Simulation summary

BaAgSF (P4/nmm), (100) surface, 16.8 Å film
functional: r²SCAN
electron affinity: 2.31 eV

tetragonal Ba3ZrTa2O9 (P4/mmm), neutral interstitial Zr (Zr_i), 30-atom host supercell, chemical potentials taken from the elemental phases
functional: GGA-PBEsol
defect formation energy: 6.55 eV

tetragonal Zr2RhPt3Si4 (P-4m2), neutral Si monovacancy (VSi) (site 1 of 3), 40-atom host supercell, chemical potentials taken from the elemental phases
functional: HSE
remark: doubtful: it includes the strain energy of another functional's geometry
defect formation energy: 2.18 eV

orthorhombic NbCoP (Pnma), (100) surface plane, 12.1 Å thick film
functional: HSEsol
remark: doubtful: it includes the strain energy of another functional's geometry
surface energy: 3.16 J/m2

tetragonal Fe5Pt2Pd2Ni (P4mm)
functional: HSE12
theoretical band gap: 0.00 eV

Nb3Se4 (P63/m), Pd substituting for Nb, 1 in 12
functional: optB86b-vdW
density of states within about 0.4 eV of the Fermi level: 0.407 states/eV per atom

MgCd3Te4 (I-42m), neutral O interstitial, 40-atom cell, from the pure elements
functional: HSE
remark: doubtful: it includes the strain energy of another functional's geometry
defect formation energy: -0.77 eV

RhPd, (0001) surface slab, ~9 Å thick ({0001} of the parent hexagonal lattice), outermost Pd replaced by Li
functional: HSE
work function: 3.43 eV

rhombohedral Ba3Mg2In7 (R-3m)
functional: GGA-PBEsol
remark: without LO-TO splitting
top optical phonon: 249 cm-1

tetragonal Mg7CuO8 (P4/mmm), neutral Mg monovacancy (VMg) (site 3 of 4), 32-atom host supercell, chemical potentials taken from the elemental phases
functional: r²SCAN
remark: doubtful: a missing or small moment may come from starting with too little spin, or none
defect formation energy: 7.20 eV

orthorhombic CdGa2O4 (Ama2)
functional: HSE
theoretical widest gap near the Fermi level: 2.756 eV
theoretical gap between filled and empty levels: 2.756 eV
expt.: CdGa2O4 (Fd-3m): band gap 3.5 eV (powder, diffuse reflectance)

tetragonal Hf5Mn4Ru (P4/mmm)
functional: MACE-MPA-0 (machine-learned potential)
remark: without LO-TO splitting
top optical phonon: 222 cm-1